## cementite (Fe₃C)
revPBE results
enthalpy of formation: 0.1 eV/atom
lab value: formation enthalpy 21 kJ/mol (cementite)

## orthorhombic Ag₂WO₄ (space group Pnn2, no. 34), structure relaxed at the r²SCAN level
r²SCANh results
calculated VBM–CBM gap: 2.7 eV
lab value: optical gap 3.22 eV (at an unstated temperature, on a commercial sample)

## nickelphosphide (Ni₃P)
r2SCAN results
energy of cohesion: 4.77 eV/atom

## cubic NaBrO₃ (space group P2₁3, no. 198)
RPBE results
B_0: 17 GPa
lab value: bulk modulus 29.96 GPa (cubic, single crystal, 298 K, Hill average of single-crystal constants, adiabatic, ultrasonic pulse)